formula	symmetry	system	functional	remark	magnetic moment [μB per atom]	observed
Fe2CoGa	F-43m	-	DFT-LDA	-	1.42	Fe2CoGa (L2_1, Fm-3m): saturation moment per atom 1.27 μB
SrNi2F6	P-31m	-	r2SCAN+rVV10	-	0.44	-
Co4Mn3Fe	Im-3m	-	HSE	-	2.66	-
LiOsCl6	P-1	-	optPBE-vdW	-	0.00	-
RuCoAl	Cmcm	ε_biax = -0.8% in the (001) plane	HSE12	-	0.93	-
CrFeCoSi	F-43m	-	MGGAC	-	0.75	CrFeCoSi (alloy, Fm-3m): saturation moment per atom 0.705 μB (saturation magnetization)
MoBr3	C2/m	on the lattice of MoCl3	rVV10	-	0.00	-
CoW	Pm-3m	-	DFT-LDA	not the ground state	0.00	-